DFT results

With DFT (r2SCAN), we obtain for Mg₂Zn₃Se₄Te in Imm2 (at 2 GPa) (remark: without LO-TO splitting) a maximum zone-center phonon frequency (no LO-TO splitting) of 345 cm-1.

With hybrid DFT (HSE06), we obtain for V₂InN in R3̄m a density of states N(E) averaged over approximately E_F ± 0.2 eV of 0.645 states/eV per atom and a ⟨v_F⟩ of 4.145 10⁵ m/s.

Calculations on YSc₂In₃S₆ in C2/m with DFT (r2SCAN) yield a ΔE_f of -1.56 eV atom⁻¹.

With HSE06+D3(BJ), we obtain for WMoS2Se2 in P-6m2 a cell volume per atom of 17.8 Å³/atom.

With optB88-vdW, we obtain for TaVMoRu in P4mm a calculated E_gap of 0.00 eV.

Calculations on MgCr₂O₅ in Cmcm with DFT (r2SCAN) (remark: without LO-TO splitting) yield a maximum zone-center phonon frequency (no LO-TO splitting) of 968 cm-1.

With DFT (r2SCAN), we obtain for Sr₄PoS₃ in Pm3̄m an average electronic part of the relative permittivity of 4.717, a directionally averaged long-wavelength refractive index of 2.172 and an optical anisotropy Δn (n_e − n_o) of 0.000.

Calculations on SnHfSi₂O₇ in C2 with SevenNet-0 (machine-learned potential) yield a bulk modulus K of 120 GPa.

With PET-OMat-S+D3(BJ) (machine-learned potential), we obtain for Zn₃Cd₂In₂S₈ in F222 (biaxial ε_∥ = -3.6%, (001) plane) a strain-induced change in total energy of 13.32 meV/atom and an average in-plane stress (σ_xx + σ_yy)/2 (tensile > 0) of -2.717 GPa.

When SiS2 (bulk chain structure of edge-sharing tetrahedra, Ibam) is measured, the highest zone-centre phonon is 630 cm⁻¹ (Raman). With DFT (PBEsol), we obtain for tetragonal SiS2 in I-42d (remark: without LO-TO splitting) a maximum zone-center phonon frequency (no LO-TO splitting) of 542 cm-1.

With WC, we obtain for rutile SnO₂ (biaxial ε_∥ = -0.75%, (100) plane) a strain-induced change in total energy of 1.123 meV/atom and an average in-plane stress (σ_xx + σ_yy)/2 (tensile > 0) of -1.975 GPa.

Calculations on ScZr₂MgN in P4/mmm (biaxial ε_∥ = +2.4%, (001) plane) with DFT (LDA) yield a cell volume per atom of 18.1 Å³/atom.

With PBE0, we obtain for CsAcSe₂ in P6₃/mmc (biaxial ε_∥ = +1.6%, (112̄0) plane) a calculated E_gap of 3.96 eV.

With DFT (r2SCAN), we obtain for CdPbPAs in R3m a crystallographic density D_x of 6.197 g/cm3, an average nearest-neighbor distance ⟨d_NN⟩ of 2.608 angstrom, an a-axis length of 4.327 angstrom, a length of lattice vector c of 21.09 angstrom and an average nearest-neighbor distance at the 4-coordinate Pb site of 2.720 angstrom.

Calculations on Ca₆AgAuSn₄ in I4/mmm with hybrid DFT (HSE06) yield a calculated E_gap of 0.00 eV.

Calculations on HfPt2Ni in P4/mmm with AM05 yield a cell volume per atom of 14.7 Å³/atom.

Calculations on ZrTiPd₂Cu₂In₂ in P4̄m2 with DFT (LDA) yield a density of states N(E) averaged over approximately E_F ± 0.2 eV of 0.446 states/eV per atom.

Calculations on Na₂CuAsS₄ in I4̄2m with hybrid DFT (HSE06) yield a calculated lowest direct bandgap of 1.927 eV.

Calculations on Ba₂Cu₂In in Immm with DFT (r2SCAN) (remark: without LO-TO splitting) yield a maximum zone-center phonon frequency (no LO-TO splitting) of 112 cm-1.

With DFT (PBEsol), we obtain for CdZnSe2 in Pmn21 a lowest zone-center optical phonon frequency (negative if imaginary) of 33.74 cm-1, an average κ_L at 300 K of 5.108 W/(m K) and an average lattice thermal conductivity of the isotopically pure crystal at 300 K of 5.200 W/(m K).

With SCAN+rVV10, we obtain for Sn₄N in Cmmm a ΔE_f of 0.41 eV atom⁻¹.

With PET-OMat-S (machine-learned potential), we obtain for Y2Ga2AlN5 in R-3m a stiffness matrix element C44 of 83.07 GPa, a Poisson's ratio ν_H in the Hill approximation of 0.309, a polycrystalline longitudinal sound velocity of 6.715 km s⁻¹, a transverse elastic wave velocity in the polycrystal of 3.528 km s⁻¹ and an elastic Debye temperature θ_D of 520.9 K.

With PET-OMAD-S (machine-learned potential), we obtain for Sr2Ru4Ge2AsP in Amm2 a ΔE_f of -0.68 eV atom⁻¹.

When unstrained AlAs (zincblende, F-43m) is measured, the band gap is 2.23 eV (0 K). Calculations on zinc-blende AlAs (biaxial ε_∥ = +1.5%, (110) plane) with hybrid DFT (HSE06) yield a calculated E_gap of 1.99 eV.

Measurements on Zn3MoN4 (Pmn21) find a volume of 12.33 Å³/atom (295 K, diffraction). Calculations on Zn₃MoN₄ in I4̄2m with HISS yield a cell volume per atom of 12.0 Å³/atom.

Calculations on K2ScF5 in P4/mmm with DFT (r2SCAN) (remark: without LO-TO splitting) yield a maximum zone-center phonon frequency (no LO-TO splitting) of 563 cm-1.

Calculations on Mg5S2Se3 in Imm2 with DFT (r2SCAN) (remark: without LO-TO splitting) yield a maximum zone-center phonon frequency (no LO-TO splitting) of 368 cm-1.

Calculations on Li2HgGeTe4 in I-42m with DFT (PBEsol) yield a lowest zone-center optical phonon frequency (negative if imaginary) of 29.33 cm-1.

With hybrid DFT (HSE06), we obtain for NbWRu6Si4 in I4/mmm (-1% uniaxial strain along [001]) a cell volume per atom of 13.0 Å³/atom.

Calculations on RuO₂ in P4₂/mnm with PBEsol+DMFT yield a largest paramagnetic-state d-shell local moment at long times of 0.656 Bohr magnetons, a maximum instantaneous local moment of a d shell of 1.662 Bohr magnetons and a mass enhancement m*/m of 1.668.

With DFT (r2SCAN), we obtain for HfTa₅N₆ in P6̄m2 (lattice fixed to that of HfZr₅N₆) a calculated E_gap of 0.00 eV.

Calculations on AuHg₂BSe₂S₂ in Pmn2₁ with hybrid DFT (HSE06) yield a calculated E_gap of 1.28 eV.